{"formula": "ordered Hf₀.₅Zr₀.₅Ag₅", "sg": "I4/mmm", "xc": "r2SCAN+rVV10", "volume [Å³ per atom]": 17.7}
{"formula": "Ag₂CoSn", "sg": "P6₃/mmc", "xc": "MACE-MPA-0 (machine-learned potential)", "volume [Å³ per atom]": 17.7}
{"formula": "ordered Ga₀.₅Al₀.₅N", "sg": "P4/mmm", "case": "+1.5% uniaxial strain along [100]", "xc": "DFT-PBEsol", "volume [Å³ per atom]": 9.0}
{"formula": "ScAlTa₂O₈", "sg": "Imm2", "xc": "hybrid DFT (HSE06)", "volume [Å³ per atom]": 11.1}
{"formula": "VSe", "sg": "P6₃/mmc", "case": "-1% uniaxial strain along [0001]", "xc": "hybrid DFT (HSE06)", "remark": "not the ground state", "volume [Å³ per atom]": 19.3, "experiment": "unstrained VSe (P63/mmc): volume 16.59 Å³/atom (diffraction)"}
{"formula": "SrCaPtCu", "sg": "F4̄3m", "xc": "hybrid DFT (HSE06)", "volume [Å³ per atom]": 24.0}
{"formula": "LiHgSBr", "sg": "P3m1", "xc": "DFT (r2SCAN)", "remark": "doubtful: two programs disagree under PBEsol", "volume [Å³ per atom]": 26.1}
{"formula": "MgZn2O3", "sg": "I4/mmm", "case": "+1.6% biaxial strain in the (001) plane", "xc": "DFT (r2SCAN)", "volume [Å³ per atom]": 9.8}
{"formula": "In₃Si₂Bi₂", "sg": "C2/m", "xc": "DFT-PBEsol", "volume [Å³ per atom]": 26.2}
{"formula": "ordered CdS₀.₈Te₀.₂", "sg": "I4̄m2", "xc": "DFT (r2SCAN)", "volume [Å³ per atom]": 27.2}
{"formula": "Y₄TeSe₃At₄", "sg": "Cm", "xc": "r2SCAN+D3(BJ)", "volume [Å³ per atom]": 35.9}
{"formula": "Sc₂MoAl₂Ga", "sg": "C2/m", "xc": "DFT (LDA)", "volume [Å³ per atom]": 16.9}